First-principles data

Calculations on Al1 Mo1 O7 V1 [Pnma, no. 62] with r²SCAN+U yield a bulk modulus of 88 GPa.

Calculations on In2 Tm13 [P-1, no. 2] with r2SCAN yield a bulk modulus of 48 GPa.

Calculations on Bi2 Sr1 Te4 [R-3m, no. 166] with the RPA on parting layers (on PBEsol's orbitals, with r²SCAN+rVV10's spacing and relaxation) yield an exfoliation energy by the RPA of 17.1 meV/Å².

With r²SCAN, averaged at 300 K, over all directions, we obtain for Be1 Cd4 S5 [I-4, no. 82] a mean hole mass of 1.01 mₑ.

With r2SCAN, we obtain for B2 Fe1 Nb2 [P4/mbm, no. 127] an energy of formation of -0.67 eV/atom.

With r2SCAN, we obtain for the (121) surface of O3 V1 Y1 [Pnma, no. 62] (remark: with the H2O split) an adsorption energy of H2O on a metal or metalloid ion of -1.85 eV and an adsorption energy of CO on a metal or metalloid ion less that of H2O of 0.82 eV.

With G0W0 from r²SCAN, we obtain for Al2 Mg1 N4 Si1 [I-42m, no. 121] a calculated band gap by G0W0 of 5.29 eV.

With r2SCAN, we obtain for Ag2 Al1 B1 O4 [I-4, no. 82] a net moment of 0.00 μB/atom.

With HSE06, we obtain for Ga2 S2 Te1 [I41md, no. 109] a calculated least direct gap of 3.16 eV and a calculated band gap with spin-orbit coupling of 2.94 eV.

In experiments on Ru2MnSn (Fm-3m), the ordered moment is 3.4 μB (for Mn, 15 K, neutron powder diffraction). With r2SCAN, we obtain for Heusler Ru2MnSn a largest atomic moment of 3.63 μB, a magnetisation of 0.00 T, a size of the spin polarisation at Fermi level of 0.00 % and a lead of parallel spins over the best other order of -108 meV per magnetic atom.

Calculations on Ac1 Sr1 Zn2 [Fm-3m, no. 225] with r2SCAN yield a mean energy of a set of vacancies of 1.19 eV.

Calculations on the neutral V_O defect in Al2 O7 Rb2 Sb2 [P-3m1, no. 164] with r²SCAN+rVV10 yield a change of the net moment by a vacancy of 0.00 μB.

Calculations on Pt1 Te5 [P2/m, no. 10] with r²SCAN+rVV10 yield a density of 7.91 g/cm³, an energy above competing phases of 39 meV/atom, a cohesive energy of 3.28 eV/atom and a states at Fermi level of 0.27 per eV per atom.

Calculations on the (110) surface of B2 ScAl with r2SCAN yield a work function of 3.74 eV.

With RPBE, we obtain for the (110) surface of NbGaGe [Fdd2] an adsorption energy of H by RPBE of -0.30 eV, an adsorption energy of N by RPBE of -0.88 eV and an adsorption energy of H less that of N by RPBE of 0.59 eV.

Calculations on the (01-11) surface of Ba4 Co1 O6 [R-3c, no. 167] (without spin polarization) with r²SCAN+rVV10 yield a surface energy of 0.90 J/m2.

Calculations on Ag2 Rb2 Se4 Zr1 [C222, no. 21] with r²SCAN+rVV10 yield a shear modulus of 13 GPa and a Young's modulus of 34 GPa.

With r2SCAN, we obtain for the (20-1) surface of AgSi15C16 [Cm] (remark: may be polar) a surface energy of 2.62 J/m2.

Calculations on Cr7 Fe1 Mn16 O32 [P-1, no. 2] with HSE06 yield an energy of formation of -2.10 eV/atom.

With r²SCAN+rVV10, we obtain for the (110) surface of F8 Rb2 Zn3 [C2/m, no. 12] a surface energy of 0.38 J/m2.

With r2SCAN, we obtain for the (110) surface of beta-MnNi a surface energy of 2.03 J/m2.

Calculations on Ag1 Ba1 La1 Se3 [Cmcm, no. 63] with r²SCAN+rVV10 yield an energy of formation of -1.86 eV/atom.

Calculations on the dilute limit of Pb doping in N2 Zr3 [R-3c, no. 167] with r2SCAN yield a heat of solution of Pb of 4.18 eV, a heat of solution of Pb at saturation of 4.85 eV and a change of volume by one atom of Pb of 6.5 Å³.

Calculations on Nb2Co3Ge [P63/mmc] with r²SCAN+rVV10 yield a net moment of 1.06 μB/atom.

Calculations on Hg2 Se1 Te1 [R3m, no. 160] with r²SCAN+rVV10 yield a density of 7.92 g/cm³, an energy above competing phases of 28 meV/atom, a cohesive energy of 1.85 eV/atom and a states at Fermi level of 0.02 per eV per atom.

Calculations on Mg3 Zn4 Zr1 [P4/mmm, no. 123] with r2SCAN yield an energy of the cheapest swap of two unlike atoms of 0.38 eV.

Calculations on the (010) surface of MgVO3 [Cmcm] with r2SCAN yield a surface energy of 0.88 J/m2.

Calculations on Dy12 Ge5 S28 [P1, no. 1] with r²SCAN+rVV10 yield a volume of 21.1 Å³/atom.

With evGW0, we obtain for Al1 O6 Y3 [Cmc21, no. 36] a calculated band gap of 7.02 eV.

With r2SCAN, we obtain for Cr1 Fe4 La1 O15 Sr4 [Cm, no. 8] a net moment of 0.54 μB/atom.

Calculations on the (011) surface of Mo1 Ta3 [Immm, no. 71] with r2SCAN yield a surface energy of 2.99 J/m2.

Calculations on Cu2 Ti1 Zr3 [Fd-3m, no. 227] with r2SCAN yield a largest atomic moment of 0.26 μB, a magnetisation of 0.00 T, a size of the spin polarisation at Fermi level of 0.00 % and a lead of parallel spins over the best other order of -4 meV per magnetic atom.